Calculated properties

DFT (r2SCAN) run on LaTa2Ir2 intermetallic (I4/mmm, #139), iridium-site nickel, Ni doping level: 10% finished: length of lattice vector a = 4.455 Å, lattice constant c = 10.62 Å, ⟨d⟩ from the doped site to its 5 NNs = 2.569 Å, change in average atomic volume = -0.853 %
DFT (PBEsol) run on barium cerium zinc sulfide BaCe2ZnS5 (I4/mcm, #140) finished: length of lattice vector a = 7.717 Å, lattice constant c = 13.50 Å; vs measured: a = 7.91, c = 13.658 Å (diffraction)
hybrid DFT (HSE06) run on karrooite (magnesium dititanate), titanium-site zirconium, site fraction 1/12 finished: length of lattice vector a = 3.737 Å, lattice parameter b = 9.757 Å, lattice constant c = 10.04 Å, ⟨d⟩ from the doped site to its 6 NNs = 2.075 Å, change in average atomic volume = 1.507 %
DFT (r2SCAN) run on melilite-type Ba2CuGe2O7, oxygen-site fluorine (next to 2 Ge), site fraction 1/28 finished: length of lattice vector a = 8.527 Å, lattice constant c = 5.448 Å, ⟨d⟩ from the doped site to its 2 NNs = 1.976 Å, change in average atomic volume = 0.836 %
DFT (r2SCAN) run on MgBeSi2P4 (I-4), In substituting for Si (site 1 of 2), 1 in 10 finished: length of lattice vector a = 5.352 Å, lattice constant c = 10.64 Å, ⟨d⟩ from the doped site to its 4 NNs = 2.501 Å, change in average atomic volume = 1.781 %
DFT (r2SCAN) run on AgZn2Ga intermetallic (P4/mmm, #123), zinc-site aluminum, site fraction 1/16 finished: length of lattice vector a = 3.447 Å, lattice constant c = 5.342 Å, ⟨d⟩ from the doped site to its 10 NNs = 2.771 Å, change in average atomic volume = 0.452 %
DFT (r2SCAN) run on L12 Ni3Pt (Pm-3m, #221), nickel-site copper, site fraction 1/24 finished: length of lattice vector a = 3.626 Å, ⟨d⟩ from the doped site to its 12 NNs = 2.579 Å, change in average atomic volume = 0.220 %
DFT (r2SCAN) run on manganese platinum silicide MnPt7Si2 (I4/mmm, #139) (remark: not the ground state) finished: length of lattice vector a = 3.951 Å, lattice constant c = 19.59 Å, mass density = 16.03 g/cm3, average nearest-neighbor distance = 2.509 Å, minimum distance between any two atoms = 2.426 Å
DFT (r2SCAN) run on Ti3Sn intermetallic (Pm-3m, #221), titanium-site scandium, Sc doping level: 8.33% finished: length of lattice vector a = 4.181 Å, ⟨d⟩ from the doped site to its 12 NNs = 2.993 Å, change in average atomic volume = 1.949 %
DFT (PBEsol) run on stannite Cu2CdSnS4 (I-42m), Be substituting for Cd, 1 in 4 finished: length of lattice vector a = 5.446 Å, lattice constant c = 10.79 Å, ⟨d⟩ from the doped site to its 4 NNs = 2.175 Å, change in average atomic volume = -3.373 %
hybrid DFT (HSE06) run on In3Al2AsSb4 (I-4m2) finished: length of lattice vector a = 4.458 Å, lattice constant c = 31.37 Å, mass density = 5.115 g/cm3, average nearest-neighbor distance = 2.705 Å, minimum distance between any two atoms = 2.570 Å
DFT (r2SCAN) run on copper cobalt gallium oxide CuCoGaO4 (Imma, #74), cobalt-site rhodium, site fraction 1/4 (remark: not the ground state; doubtful) finished: length of lattice vector a = 5.859 Å, lattice parameter b = 5.895 Å, lattice constant c = 8.377 Å, ⟨d⟩ from the doped site to its 4 NNs = 2.018 Å, change in average atomic volume = 1.679 %